DFT results

| Crystal | Symmetry | System | Functional | Remark | Result | lab value |
|---|---|---|---|---|---|---|
| MnTl2F6 | P4/nmm | - | r²SCAN+U | - | density 6.14 g/cm³ | - |
| Ti2CoO4 | C2/m | - | r²SCAN+U | - | energy of formation -2.64 eV/atom | - |
| jimboite (manganese orthoborate) | - | - | r2SCAN | - | net moment 0.00 μB/atom | - |
| norsethite barium magnesium carbonate | R-3c | - | r²SCAN+rVV10 | - | density 3.90 g/cm³; energy above competing phases 1 meV/atom; cohesive energy 6.03 eV/atom | BaMg(CO3)2 (norsethite): density 3.837 g/cm³ |
| half-Heusler PdYSb | - | - | PBE | - | energy of formation -1.13 eV/atom | - |
| AlHSe | P-1 | - | r²SCAN+rVV10 | - | net moment 0.00 μB/atom | - |
| Cs2AgPdBr5 | P4/mmm | - | HSE06 | - | calculated band gap 1.04 eV | - |
| GaInLi2S4 | I-4 | - | HSEsol | - | net moment 0.00 μB/atom | - |
| SrMn6PdO12 | Immm | - | r2SCAN | - | net moment 1.10 μB/atom | - |
| AgNd5Se8 | I-4 | - | HSE06 | 4f levels left out | calculated least direct gap 2.26 eV | - |
| Sn2Ir2HfSb(001) surface | P-4m2 | - | r2SCAN | - | surface energy 1.44 J/m2 | - |
| Li3Ni2In3O8 | F222 | - | r2SCAN | - | largest atomic moment 1.62 μB; magnetisation 0.00 T; lead of parallel spins over the best other order -57 meV per magnetic atom | - |
| CaN2 (calcium diazenide) | I4/mmm | - | r²SCANh | - | calculated least direct gap 1.46 eV; density 2.91 g/cm³; energy above competing phases -60 meV/atom | - |
| AgNO3 (silver nitrate) | P21/m | - | r2SCAN | - | volume 12.9 Å³/atom | AgNO3 (Pbca): volume 12.97 Å³/atom (diffraction) |
| CsCO2N4 | P-1 | - | HSE06 | - | calculated least direct gap 2.69 eV | - |
| LaNiO3H | Pmc21 | transition: Néel | r²SCAN+U fit to orders | - | mean-field Néel temperature by the fit to orders 301 K; Curie-Weiss temperature by the fit to orders -314 K; magnon bandwidth by the fit to orders 78 meV; magnon speed by the fit to orders 29.4 km/s | - |
| Rh2MnP | Fm-3m | - | r2SCAN | the magnetic order is undecided | largest atomic moment 3.90 μB; magnetisation 1.29 T; size of the spin polarisation at Fermi level 46 %; lead of parallel spins over the best other order 0.0 meV per magnetic atom | - |
| monoclinic double perovskite strontium cobalt tungstate | - | - | r²SCAN+U | - | energy of formation -2.63 eV/atom | - |
| NbCo8S8 | Fm-3m | - | PBEsol | - | energy of formation -0.53 eV/atom | - |
| BaCuO2 | P4/mmm | - | r2SCAN | - | largest atomic moment 0.44 μB; magnetisation 0.00 T; size of the spin polarisation at Fermi level 0.0 %; lead of parallel spins over the best other order -20 meV per magnetic atom | - |
| Tb2Sr3Si3O12 | Pnma | - | r2SCAN | 4f moments left out | net moment 0.00 μB/atom | - |
| CsFeF3 | C2/c | - | r²SCAN+U | - | net moment 0.27 μB/atom | CsFeF3 (6H, P63/mmc): saturation moment per atom 0.28 μB |
| YAlO3 (yttrium orthoaluminate) | Imma | - | r2SCAN | - | net moment 0.00 μB/atom | - |
| S2Cl4O3 | P-3 | - | r²SCAN+D4 | - | energy of formation -0.64 eV/atom | - |